Simulation summary

Compound, Space group, Case, Functional, Remark, Result, expt.
copper scandium oxide (CuScO2), "P3m1, #156", 4 GPa, PBE, -, electronic DOS in a window of about ±0.2 eV centered on the Fermi energy 0.253 states/eV per atom; avg. Fermi velocity vF 2.101 10⁵ m/s, -
ordered SnSSe0.5Te0.5, "P3m1, #156", +2% isotropic strain within the (0001) plane, RPBE+D3, -, electronic DOS in a window of about ±0.2 eV centered on the Fermi energy 0.236 states/eV per atom, -
VW2Ge3Si3, Cm, -4.5% biaxial strain in the (001) plane, PBE, -, electronic DOS in a window of about ±0.2 eV centered on the Fermi energy 0.296 states/eV per atom, -
zinc telluride (ZnTe), "P63/mmc, #194", -, PBE, -, electronic DOS in a window of about ±0.2 eV centered on the Fermi energy 0.270 states/eV per atom; avg. Fermi velocity vF 5.603 10⁵ m/s, -
cubic niobium(III) nitride, -, -, PBEsol, -, electronic DOS in a window of about ±0.2 eV centered on the Fermi energy 0.441 states/eV per atom; avg. Fermi velocity vF 8.733 10⁵ m/s; Voigt–Reuss–Hill shear modulus 145.9 GPa; VRH-averaged elastic modulus E 382.6 GPa; elastic constant C11 741.8 GPa; elastic constant C12 134.9 GPa, "shear modulus 165 GPa (Voigt average of elastic constants measured by neutron scattering), Young's modulus 360 GPa (cubic, 298 K), C11 608 GPa (295 K, neutron scattering), C12 134 GPa (295 K, neutron scattering)"
Pb2NbZrO6, "P4/mmm, #123", -, PBEsol, -, electronic DOS in a window of about ±0.2 eV centered on the Fermi energy 0.357 states/eV per atom, -
Nb2Ti3N5, "I4/mmm, #139", uniaxial [100] strain of +2%, PBEsol, -, "electronic DOS in a window of about ±0.2 eV centered on the Fermi energy 0.443 states/eV per atom; strain energy Es 5.040 meV per atom; uniaxial stress (+ tensile, − compressive) 8.144 GPa", -
RbCeOSe, "Pmm2, #25", -, PBEsol, -, electronic DOS in a window of about ±0.2 eV centered on the Fermi energy 1.496 states/eV per atom; avg. Fermi velocity vF 0.418 10⁵ m/s; spin polarisation near the Fermi level 97.98 %; Voigt–Reuss–Hill shear modulus 10.59 GPa; VRH-averaged elastic modulus E 28.28 GPa; maximum site-projected spin moment 0.761 μ_B, -
CaCuSe2, "P4/mmm, #123", -, PBEsol, doubtful, electronic DOS in a window of about ±0.2 eV centered on the Fermi energy 0.303 states/eV per atom; avg. Fermi velocity vF 6.896 10⁵ m/s, -
AgIn4AuSn4, C2, -, PBE, -, electronic DOS in a window of about ±0.2 eV centered on the Fermi energy 0.434 states/eV per atom, -
CoAg2, "Fm-3m, #225", -, optB88-vdW, "doubtful: the average over energy may be far from the value at the Fermi level itself, and can even change the other way", electronic DOS in a window of about ±0.2 eV centered on the Fermi energy 1.695 states/eV per atom, -
MoAl, "R-3m, #166", lattice fixed to that of TiAl, LDA, -, electronic DOS in a window of about ±0.2 eV centered on the Fermi energy 0.655 states/eV per atom; avg. Fermi velocity vF 5.875 10⁵ m/s, -
Rh3Si2, P-3m1, -1% biaxial strain in the (0001) plane, PBEsol, -, electronic DOS in a window of about ±0.2 eV centered on the Fermi energy 0.239 states/eV per atom; strain energy Es 2.894 meV per atom; direction-averaged in-plane stress σip (positive for tension) -3.276 GPa, -
TiNbCN, "R3m, #160", -, PBEsol, -, electronic DOS in a window of about ±0.2 eV centered on the Fermi energy 0.337 states/eV per atom; avg. Fermi velocity vF 6.406 10⁵ m/s; Drude plasma energy ħω_p averaged over directions 6.502 eV; ωp (basal plane) 7.078 eV; free-carrier plasma energy in the c direction 5.160 eV; ρ × λ (directional average) 8.470 10⁻¹⁶ Ω m², -
LaVO3, Pm-3m, -, PBEsol, not the ground state, electronic DOS in a window of about ±0.2 eV centered on the Fermi energy 0.544 states/eV per atom; spin polarisation near the Fermi level 22.86 %, -
Mn2MgB2, "Cmmm, #65", -, PBE, -, electronic DOS in a window of about ±0.2 eV centered on the Fermi energy 0.619 states/eV per atom, -
Sr2ZrRuO6, I4/m, -, PBEsol, -, electronic DOS in a window of about ±0.2 eV centered on the Fermi energy 0.268 states/eV per atom; spin polarisation near the Fermi level -96.20 %; maximum site-projected spin moment 1.063 μ_B, -
Sn3CGe2, "I-4m2, #119", -, PBEsol, -, electronic DOS in a window of about ±0.2 eV centered on the Fermi energy 0.186 states/eV per atom, -
FeCoPdRh, "Pmmm, #47", -, PBEsol, doubtful, electronic DOS in a window of about ±0.2 eV centered on the Fermi energy 1.020 states/eV per atom, -
NbMoCo6, P-6m2, -, r2SCAN+rVV10, doubtful, electronic DOS in a window of about ±0.2 eV centered on the Fermi energy 0.470 states/eV per atom; spin polarisation near the Fermi level -26.87 %; maximum site-projected spin moment 0.744 μ_B, -
elemental selenium (Se), "Pbam, #55", -, LDA, -, electronic DOS in a window of about ±0.2 eV centered on the Fermi energy 0.486 states/eV per atom; energy relative to the P3121 phase 67.63 meV per atom, -
Ni3Cu5, Cm, -, PBE, doubtful, electronic DOS in a window of about ±0.2 eV centered on the Fermi energy 0.764 states/eV per atom, -
PdNi3Si4, "Pm, #6", +2.25% isotropic strain within the (100) plane, LDA, -, electronic DOS in a window of about ±0.2 eV centered on the Fermi energy 0.324 states/eV per atom, -
CuGaZn, "Pmmm, #47", lattice fixed to that of CuGaAl, PBEsol, -, electronic DOS in a window of about ±0.2 eV centered on the Fermi energy 0.354 states/eV per atom; avg. Fermi velocity vF 9.840 10⁵ m/s, -